- TiVMoC2 [R3m]: r²SCAN near-Fermi-level density of states (DOS, window half-width ≈ 0.2 eV) 0.385 states/eV per atom
- PbAuPr [P63/mmc], lattice fixed to that of PrAuSn: GGA-PBE net magnetization 0.7 μB per atom
- In2CO [P3m1]: GGA-PBE formation energy per atom -0.1 eV/atom
- thallium monochloride [Fm-3m]: GW (G0W0 from PBE) theoretical energy gap 3.9 eV [expt.: TlCl (Pm-3m): band gap = 3.2 eV (single crystal, luminescence excitation spectra)]
- HgPbSeTe [R3m]: LDA hole effective mass mh* harmonically averaged over directions 0.544 m₀
- stannic sulfide [I-42d]: PBE+D3(BJ) theoretical direct band gap 1.602 eV [expt.: SnS2 (P-3m1): smallest direct gap = 2.88 eV (optical measurement)]
- Zn2Ru3FeSi2 [I4mm]: MACE-MPA-0 (machine-learned potential) formation energy per atom -0.3 eV/atom
- ordered Ga0.75Al0.25As [P3m1]: GGA-PBE mean atomic volume 24 Å3/atom
- ordered Hg0.5Zn0.5Se [P3m1], lattice fixed to that of HgZnS2: Stillinger-Weber (force field) lowest zone-centre optic mode frequency (negative when imaginary) 75.51 cm-1
- ordered Sn0.5Si0.25Ge0.25SSe [C2]: PET-OMat-S+D3(BJ) (machine-learned potential) (remark: doubtful: it relaxed to a cell whose proportions differ from the given one's by over 8%) mean atomic volume 26 Å3/atom
- BiCoZr [F-43m]: GGA-PBE (remark: without LO-TO splitting) highest phonon wavenumber at q = 0 (without LO–TO splitting) 211 cm-1
- WMoTe4 [P-6m2]: LDA (remark: without LO-TO splitting) highest phonon wavenumber at q = 0 (without LO–TO splitting) 295 cm-1
- SnWO5 [I4mm], at 2 GPa: GGA-PBEsol relative volume variation -1.754 %
- MnNi2Si [Fm-3m]: AM05 near-Fermi-level density of states (DOS, window half-width ≈ 0.2 eV) 0.680 states/eV per atom, mean Fermi speed 3.901 10⁵ m/s, electron spin polarization in an energy window around EF -30.53 %, highest spin magnetic moment among all atomic sites 3.200 μ_B
- ordered SnS1.25Se0.75 [Cm], +3% uniaxial deformation along [010]: PBE+D3(BJ) maximum distance from Sn to its first-shell neighbors 2.729 Å, average lateral strain -0.965 %
- L10 CuNi [P4/mmm]: LDA (remark: without LO-TO splitting) highest phonon wavenumber at q = 0 (without LO–TO splitting) 300 cm-1
- WTa6B7 [C2/m]: MACE-MPA-0 (machine-learned potential) (remark: without LO-TO splitting) highest phonon wavenumber at q = 0 (without LO–TO splitting) 664 cm-1
- YInAlN3 [P-3m1], P-3m1 order with 33% unlike pairs: PBE0 (remark: doubtful: it includes the strain energy of another functional's geometry) energy relative to the ordered P3m1 structure 1.757 meV per atom
- cuprostibite (dicopper antimonide), -1.5% uniaxial deformation along [110]: LDA theoretical energy gap 0.0 eV [expt.: unstrained Cu2Sb (P4/nmm): band gap = 0 eV (a metal, no gap)]
- Zn3Al2Ge3N8 [Pm], -2.4% uniaxial strain along [100], other dimensions held: GGA-PBEsol near-Fermi-level density of states (DOS, window half-width ≈ 0.4 eV) 0.142 states/eV per atom, strain energy 6.008 meV per atom, applied uniaxial stress (σ > 0 for tension) -6.620 GPa
- trinickel boride [R-3c]: TPSS (remark: doubtful) near-Fermi-level density of states (DOS, window half-width ≈ 0.2 eV) 0.438 states/eV per atom
- RuNiGe [P63/mmc]: GGA-PBE (remark: doubtful: it includes the strain energy of another functional's geometry) formation energy per atom -0.1 eV/atom
- B4Ge [R-3m]: LDA near-Fermi-level density of states (DOS, window half-width ≈ 0.4 eV) 0.043 states/eV per atom
- Bi3Ga2In [P3m1], -1.6% isotropic strain within the (0001) plane: GGA-PBEsol theoretical energy gap 0.0 eV
- hcp elemental magnesium, +2.25% uniaxial deformation along [11-20]: LDA (remark: doubtful) strain energy -0.489 meV per atom
- cubic perovskite lanthanum aluminium oxide, -1.2% isotropic strain within the (111) plane: GW (G0W0 from PBE) theoretical energy gap 4.8 eV [expt.: unstrained LaAlO3 (perovskite): band gap = 5.6 eV (d-state bandgap)]
- CdI2-type hafnium(IV) selenide: optB88-vdW lowest zone-centre optic mode frequency (negative when imaginary) 92.31 cm-1
- ordered Hf0.5Zr0.5Se2, two-dimensional (2D) nanosheet, uniaxial strain of +3% parallel to the shortest primitive vector: GGA-PBE lowest zone-centre optic mode frequency (negative when imaginary) 49.39 cm-1
- MgZnO2 [P3m1], -0.75% uniaxial strain along [11-20]: rigid-ion Morse (force field) mean atomic volume 12 Å3/atom
- tetraindium triselenide [Pnnm], +2.4% isotropic strain within the (001) plane: GGA-PBEsol strain energy 4.582 meV per atom, avg. in-plane stress (+ = tension) 1.086 GPa
- CuCo2Hf [P3m1], lattice fixed to that of TiCo2Cu: GGA-PBEsol near-Fermi-level density of states (DOS, window half-width ≈ 0.2 eV) 0.778 states/eV per atom, mean Fermi speed 3.086 10⁵ m/s, electron spin polarization in an energy window around EF -37.81 %, highest spin magnetic moment among all atomic sites 1.559 μ_B
- VAsCl [Amm2], -1.6% uniaxial deformation along [001]: PBE+D3(BJ) net magnetization 0.0 μB per atom